Calculated properties

GGA-PBE gives Cs4BiTaCl12 (space group R-3m) an atomic volume of 37 Å³/atom. LDA gives B2 TmMg (space group Pm-3m) an atomic volume of 26 Å³/atom. In the lab, it shows a volume of 25.47 Å³/atom (diffraction). GFN1-xTB (tight binding) gives ordered Si0.5Ge0.3Sn0.2 (space group R3m) an atomic volume of 24 Å³/atom. GFN1-xTB (tight binding) gives W3MoS4Se4 (space group Pmm2) (at 1 GPa) (remark: doubtful: it relaxed to a cell whose proportions differ from the given one's by over 8%) an atomic volume of 18 Å³/atom. GGA-PBEsol gives wurtzite GaP (+0.5% [11-20] uniaxial strain) an atomic volume of 20 Å³/atom. Experimentally, unstrained GaP (F-43m) has a volume of 20.24 Å³/atom (diffraction). SevenNet-0 (machine-learned potential) gives NiZrO3 (space group R-3) an atomic volume of 12 Å³/atom. MS2 predicts that ReMoO6 (space group P4/mmm) (at 2.5 GPa) has an atomic volume of 13 Å³/atom. GGA-PBEsol gives ordered CdSe0.5Te0.5 (space group R3m) an atomic volume of 32 Å³/atom. Stillinger-Weber (force field) predicts that Hg2SSe (space group R3m) has an atomic volume of 27 Å³/atom. GGA-PBE gives Ta3NbC4 (space group C2/m) (-0.5% uniaxial strain along [001]) an atomic volume of 11 Å³/atom. GGA-PBEsol gives ordered Sc0.75Al0.25N (space group Cmmm) an atomic volume of 11 Å³/atom. PET-OMat-S (machine-learned potential) gives antifluorite Mg2Pb an atomic volume of 28 Å³/atom. When Mg2Pb (Fm-3m) is measured, the volume is 26.38 Å³/atom (293 K, diffraction). MACE-MPA-0 (machine-learned potential) predicts that GaBi (space group Pm-3m) has an atomic volume of 26 Å³/atom. Stillinger-Weber (force field) gives beta-HgS an atomic volume of 25 Å³/atom. In experiments on it, the volume is 25.05 Å³/atom (diffraction). PET-OMat-S (machine-learned potential) gives KAlMo2O8 (space group P-3m1) (under biaxial strain of -2.4% in the (0001) plane) an atomic volume of 16 Å³/atom. GGA-PBE gives perovskite-type YRh3B (space group Pm-3m) (under biaxial strain of +3% in the (110) plane) an atomic volume of 15 Å³/atom. In the lab, unstrained YRh3B (Pm-3m) shows a volume of 14.44 Å³/atom (diffraction). PET-MAD-S 1.6 (machine-learned potential) gives Ga3Al2As4Sb (space group R3m) (under biaxial strain of -0.8% in the (0001) plane) an atomic volume of 24 Å³/atom. WC predicts that Cu3PdN (space group Pm-3m) has an atomic volume of 11 Å³/atom. GGA-PBEsol predicts that AlCu (space group P-1) has an atomic volume of 14 Å³/atom. As measured, AlCu (C2/m) has a volume of 14.03 Å³/atom (diffraction). GGA-PBEsol gives LaSb3O9 (space group C2221) an atomic volume of 18 Å³/atom. In experiments on LaSb3O9 (P21/m), the volume is 13.25 Å³/atom (293 K, diffraction). GGA-PBEsol predicts that Fe4PtNi3 (space group C2/m) (under biaxial strain of -1% in the (001) plane) has an atomic volume of 11 Å³/atom. GGA-PBE predicts that Y3Co2Si2 (space group Pbcm) has an atomic volume of 19 Å³/atom. LDA gives AsGa2AlN4 (space group P-4m2) (at p = 3 GPa) an atomic volume of 12 Å³/atom. PET-OMat-S (machine-learned potential) predicts that CrAu7 (space group Fm-3m) has an atomic volume of 18 Å³/atom. PBE+D3(BJ) predicts that InAlNSb (space group P3m1) has an atomic volume of 22 Å³/atom. GGA-PBE gives NaZnP (space group P4/nmm) (-3% [001] uniaxial strain) an atomic volume of 19 Å³/atom. PET-OMat-S (machine-learned potential) gives ordered Nb0.5Ta0.5 (space group Pm-3m) an atomic volume of 18 Å³/atom. GGA-PBE predicts that CaRuO2Se (space group P4/mmm) has an atomic volume of 16 Å³/atom. SevenNet-0 (machine-learned potential) gives VMn (space group Pm-3m) an atomic volume of 12 Å³/atom. Experiment gives VMn (Pm-3m) a volume of 12.19 Å³/atom (diffraction). GGA-PBE predicts that Sr2HfTiO6 (space group Amm2) has an atomic volume of 13 Å³/atom. GGA-PBE gives ordered In0.5Ga0.5N (space group I-42d) an atomic volume of 14 Å³/atom. PET-OMat-S (machine-learned potential) gives Hg3Zn2S3Se2 (space group Cm) an atomic volume of 25 Å³/atom.